## α-SnO, neutral Li_i defect, biaxially strained by -0.75% in the (001) plane, supercell of 32 atoms, oxygen-rich
PBE+D3(BJ) results
formation energy: 0.05 eV

## CaMnSi in P4/nmm, no. 129
vdW-DF2 results
density of states within about 0.4 eV of the Fermi level: 0.746 states/eV per atom
spin polarisation near the Fermi level: -16.51 %
largest spin moment on one atom: 2.040 μB
lab value: ordered moment 3.3 μB (for Mn, roughly, by neutron diffraction)

## HfMoN2 in P-6m2, no. 187
DFT-PBEsol results
elastic Debye temperature: 504.8 K

## ZnHgSTe in R3m, Bi substituting for Te, 1 in 7
DFT-PBE results
lattice constant a: 4.312 Å
lattice constant c: 21.13 Å
mean distance from the doped site to its 4 nearest neighbours: 2.733 Å
change in volume per atom: 0.775 %

## PdTeSe in P3m1, no. 156, I_Te defect, dopant: I, 11.1%
DFT-PBEsol results
density of states within about 0.4 eV of the Fermi level: 0.436 states/eV per atom

## Si2N2O in Cmc21, (010) surface, 5.5 Å film
DFT-PBE results
remark: doubtful: it includes the strain energy of another functional's geometry
surface energy: 2.02 J/m2

## InSn2 in P21, no. 4
DFT-PBE results
formation energy: 0.05 eV/atom

## In3GaSc2N6 in Cm
DFT-PBEsol results
hole mass (harmonic mean over directions): 0.450 m_e